Calculated properties

Task: estimate the PBE result for VWNbO6 [Cm].
Answer: calculated density 6.616 g/cm^3, avg. NN distance r_NN 1.978 Å, lattice constant a 14.83 Å, unit cell dimension b 2.913 Å, c-axis lattice parameter 4.932 Å and β (conventional cell) 93.52 °

Q: What does LDA give for Li2NbSbO6 [R3]?
A: The average volume per atom is 10.8 Å³/atom.

Q: What does PBE0@PBE give for BiAlO3 [R3m] (+3% biaxial strain in the (0001) plane, other dimensions held)?
A: The calculated E_gap is 4.79 eV.

Q: What does PBEsol give for Ru2CoNi [Fm-3m] (at 6 GPa) (remark: doubtful)?
A: The density of states N(E) averaged over approximately E_F ± 0.2 eV is 1.444 states/eV per atom.

Q: What does LDA give for diamond cubic silicon [Fd-3m]?
A: The energy difference ΔE with respect to the Cmcm phase is -99.77 meV atom⁻¹.

Task: estimate the HSE06 result for a 2D form of yttrium oxybromide (on the lattice of SbOBr).
Answer: ionisation energy 8.08 eV

Q: What does MACE-MPA-0 (machine-learned potential) give for Sr2RuTiO6 [P4/mmm]?
A: The average volume per atom is 12.4 Å³/atom.

Task: estimate the PBE result for rhombohedral lanthanum gallate [R-3c] (-1.2% biaxial strain in the (0001) plane) (remark: without LO-TO splitting).
Answer: highest optical phonon frequency at Γ 684 1/cm

Task: estimate the LDA result for InLiO [P4/mmm].
Answer: average volume per atom 12.7 Å³/atom

Q: What does optB88-vdW give for zinc-blende cadmium telluride [F-43m]?
A: The calculated minimum direct band gap is 0.472 eV.
Measurements on it find a band gap of 1.5 eV (zinc blende).

Task: estimate the PBEsol result for HfSiC2 [P63mc] (+1.5% biaxial strain in the (10-10) plane, other dimensions held).
Answer: lowest optical phonon frequency at Γ (imaginary shown as negative) 47.13 1/cm

Task: estimate the PBEsol result for NaIO2H2 [Cmcm] (on the lattice of NaIO2F2).
Answer: avg. NN distance r_NN 1.938 Å and average first-shell bond length around the H site 1.858 Å

Q: What does r²SCAN give for MoPAs [Cm] (+2.4% uniaxial strain along [100])?
A: The longest Mo bond length in the first coordination shell is 3.238 Å and the mean transverse normal strain is -0.469 %.

Task: estimate the PBE result for PtAuSn2 [P-3m1].
Answer: Debye temperature from elastic wave velocities 175.5 K

Q: What does PBEsol give for a sheet of HfPtSeSTe2?
A: The avg. NN distance r_NN is 2.566 Å, the geometric thickness (center to center of the outermost atoms) is 3.718 Å, the lattice constant a is 7.407 Å, the unit cell dimension b is 12.42 Å and the ⟨d⟩ from the Pt site to its 6 NNs is 2.560 Å.

Task: estimate the r²SCAN result for Ti2SiGeO8 [Imm2] (on the lattice of Sn2SiGeO8).
Answer: hole conductivity effective mass (directional harmonic mean) 1.741 m₀

Q: What does PET-MAD-S 1.6+D3(BJ) (machine-learned potential) give for SrCaZrTiO6 [I-4] (+1% uniaxial strain along [100])?
A: The total energy per atom referenced to zero strain is 0.840 meV atom⁻¹ and the axial stress under uniaxial loading (tensile positive) is 2.159 GPa.

Q: What does PBEsol give for hafnium germanate [Pmn2_1] (+1.6% biaxial strain in the (001) plane, other dimensions held)?
A: The calculated E_gap is 3.69 eV.

Task: estimate the PET-MAD-S 1.6 (machine-learned potential) result for HfSi [Cmmm] (on the lattice of TiSi).
Answer: lowest optical phonon frequency at Γ (imaginary shown as negative) 160.1 1/cm

Q: What does RPBE give for NaLiSb2F12 [R-3m] (+1.6% biaxial strain in the (10-10) plane, other dimensions held)?
A: The total energy per atom referenced to zero strain is 1.510 meV atom⁻¹ and the half-trace of the in-plane stress tensor (compression negative) is 0.754 GPa.

Task: estimate the PBEsol result for VTaNb2N4 [P-6m2] (P-6m2 order with 9% unlike pairs).
Answer: average volume per atom 10.1 Å³/atom

Q: What does HSE06@PBE give for GeSiN2O [Cc] (+2% uniaxial strain along [010])?
A: The calculated E_gap is 5.36 eV.

Task: estimate the PBE result for ScAl3B2N6 [P3m1] (remark: doubtful: the result may have an error that comes from the set-up or the analysis).
Answer: CBM effective mass 1.86 m₀

Task: estimate the PBE result for HoNi2Sb2 [P4/nmm].
Answer: E_f -0.54 eV/atom

Task: estimate the PBEsol result for TiNbGeSi3 [C222].
Answer: calculated density 5.689 g/cm^3, avg. NN distance r_NN 2.558 Å, lattice constant a 4.820 Å, unit cell dimension b 8.654 Å, c-axis lattice parameter 8.332 Å and ⟨d⟩ from the Nb site to its 10 NNs 2.705 Å

Task: estimate the PBE result for lanthana [R-3c].
Answer: E_f -3.37 eV/atom
In experiments on La2O3 (A-type hexagonal, P-3m1), the formation enthalpy is -1793.7 kJ/mol.

Task: estimate the PBEsol result for fcc palladium.
Answer: density of states N(E) averaged over approximately E_F ± 0.2 eV 2.121 states/eV per atom, ⟨v_F⟩ 2.954 10⁵ m/s, Voigt–Reuss–Hill shear modulus 53.47 GPa, VRH Young's modulus 147.5 GPa, C11 244.5 GPa and C12 182.9 GPa
Measurements on it find a shear modulus of 43.5 GPa (fcc), a Young's modulus of 115 GPa, a C11 of 227.1 GPa (single crystal, 300 K) and a C12 of 176 GPa (fcc, 298 K).

Task: estimate the r²SCAN result for BiCrMn6O12 [Cm].
Answer: total magnetic moment per atom 1.35 μB per atom

Task: estimate the WC result for Ga3PAs2 [Pmn2_1].
Answer: average volume per atom 22.2 Å³/atom

Task: estimate the HSE03 result for Hf2TiSiO8 [I-4m2].
Answer: calculated E_gap 5.27 eV

Q: What does GFN1-xTB (tight binding) give for columbite titanium dioxide (+1.2% biaxial strain in the (010) plane)?
A: The average volume per atom is 9.3 Å³/atom.
Experiment gives unstrained TiO2 (P42/mnm) a volume of 10.41 Å³/atom (diffraction).

Q: What does PBEsol give for YScGa2O6 [P21/c] (-3% biaxial strain in the (001) plane, other dimensions held)?
A: The CBM effective mass is 0.40 m₀.